Calculated properties

At the SevenNet-l3i5 (machine-learned potential) level, CaAuBi (space group P63mc, no. 186) shows a volume of 27 Å³ per atom. Experiment gives CaAuBi (F-43m) a volume of 26.80 Å³/atom (diffraction).
According to HSE, InAl5As6 (space group C222, no. 21) has a lowest optical phonon at the zone centre (negative if imaginary) of 72.86 cm⁻¹.
At the r²SCAN level, KAlC2O6 (space group R-3, no. 148) shows an energy of formation of -2.1 eV per atom.
At the GGA-PBEsol level, Ta7WN8 (space group P-3m1) shows a volume of 11 Å³ per atom.
At the PET-OMAD-S (machine-learned potential) level, scheelite-type RbTcO4 (space group I41/a) shows a shear modulus (Hill average) of 8.36 GPa, a Young's modulus (Hill average) of 21.95 GPa, an elastic constant C11 of 29.44 GPa, an elastic constant C12 of 16.52 GPa, an elastic constant C13 of 14.30 GPa and an elastic constant C33 of 26.95 GPa.
According to AM05, hafnium(IV) selenide (space group Pca21, no. 29) (remark: doubtful: it includes the strain energy of another functional's geometry) has an energy of formation of -1.2 eV per atom.
At the PET-OMAD-S (machine-learned potential) level, platinum ditelluride (space group Pa-3, no. 205) (remark: without LO-TO splitting) shows a top optical phonon of 161 cm⁻¹.
At the r²SCAN level, Cd2ZnSeTe2 (space group P3m1, no. 156) shows a volume of 31 Å³ per atom.
According to r²SCAN, Rh2PdAl (space group P4/mmm, no. 123) (in the Rh2CuAl lattice) has a lowest optical phonon at the zone centre (negative if imaginary) of 54.70 cm⁻¹.
At the SCAN level, ZrTi2B6 (space group R-3m) (on the lattice of Ti2GaB6) shows a density of states within about 0.2 eV of the Fermi level of 0.125 states/eV per atom.
At the r2SCAN+rVV10+SOC level, Tl2Pb2S3 (space group C2/m, no. 12) ((001)-plane biaxial strain: -1%) shows a volume of 27 Å³ per atom.
According to MS0, Ti3CN2 (space group I4/mmm) has a volume of 10 Å³ per atom.